GGA-PBE gives WN in P63mc (on the lattice of NbN) a calculated E_gap of 0.00 eV. WC predicts that PbNi2O3 in Cmmm has a calculated E_gap of 0.00 eV. GGA-PBE predicts that VNbO4 in Cmmm (+3.6% biaxial strain in the (001) plane, other dimensions held) has a calculated E_gap of 0.00 eV. GGA-PBEsol gives RuV2NbO8 in Cm a calculated E_gap of 0.00 eV. Experiment gives unstrained HgO (montroydite, Pnma) a band gap of 1.9 eV. HSE06@PBE gives hexagonal mercury monoxide (+1.5% biaxial strain in the (0001) plane, other dimensions held) a calculated E_gap of 2.31 eV. Experimentally, CdSe (F-43m) has a band gap of 1.7 eV (sphalerite, 300 K, direct). GGA-PBEsol predicts that zinc-blende cadmium(II) selenide in F-43m has a calculated E_gap of 0.37 eV. r2SCAN meta-GGA predicts that W2MoSi6 in C222 (+0.5% biaxial strain in the (100) plane) has a calculated E_gap of 0.00 eV. GGA-PBEsol gives Mg7S4Se3 in R3m a calculated E_gap of 2.62 eV. PW91 predicts that Be4AgZn in F-43m has a calculated E_gap of 0.00 eV. In experiments on unstrained ZnS (4H, P63mc), the band gap is 3.85 eV. GGA-PBEsol predicts that 4H-zinc monosulfide (-0.8% biaxial strain in the (10-10) plane) has a calculated E_gap of 2.15 eV. r2SCAN meta-GGA predicts that PbMgCdSn2S5 in Fmm2 (I4mm order with 40% unlike pairs) (remark: doubtful: so small a gap may close between the k-points) has a calculated E_gap of 0.07 eV. revPBE predicts that Fe2IrPd in P4/mmm (+0.8% biaxial strain in the (001) plane) has a calculated E_gap of 0.00 eV. When unstrained WSe2 (P63/mmc) is measured, the band gap is 1.22 eV (indirect). GW (G0W0@PBE) predicts that 2H-tungsten(IV) selenide in P63/mmc (+2% biaxial strain in the (0001) plane, other dimensions held) has a calculated E_gap of 1.24 eV. WC predicts that ZrTaGe2 in Immm has a calculated E_gap of 0.00 eV. As measured, unstrained MgSiO3 (enstatite, Pbca) has a band gap of 8.8 eV (300 K, normal-incidence specular reflectance). GGA-PBE gives HT-clinoenstatite magnesium metasilicate (-1% biaxial strain in the (010) plane) a calculated E_gap of 4.60 eV. Experimentally, Mo2Se3Te (alloy, P63/mmc) has an optical gap of 1.42 eV (1 layer, photoluminescence peak). GLLB-SC gives Mo2Se3Te in P3m1 (-3% biaxial strain in the (0001) plane, other dimensions held) a calculated E_gap of 0.87 eV. mBJ predicts that scheelite strontium tungsten oxide (+3.6% uniaxial strain along [001]) has a calculated E_gap of 5.37 eV. rVV10 gives Be2Hf2AlSb in P-6m2 (-0.8% biaxial strain in the (0001) plane) a calculated E_gap of 0.00 eV. rSCAN predicts that BaAl2TiO6 in P4/mmm has a calculated E_gap of 0.52 eV. AM05 gives Ni3Sb in Pmmn a calculated E_gap of 0.00 eV. In the lab, unstrained Si3N4 (amorphous) shows a band gap of 5.0 eV (stoichiometric). GGA-PBEsol gives beta-trisilicon tetranitride (+1% biaxial strain in the (10-10) plane) a calculated E_gap of 3.98 eV. Measurements on Mg0.5Zn0.5O (alloy) find a band gap of 4.5 eV (film, metastable solid solution). HSE06@PBE gives MgZnO2 in R3m (-1.2% uniaxial strain along [11-20]) a calculated E_gap of 3.32 eV. r2SCAN meta-GGA gives BaNiS2 in P4/nmm a calculated E_gap of 0.00 eV. In experiments on In0.5Ga0.5N (alloy, wurtzite, P63mc), the band gap is 1.75 eV (film, 295 K, optical absorption). GW (G0W0@PBEsol) gives InGaN2 in P3m1 a calculated E_gap of 1.00 eV.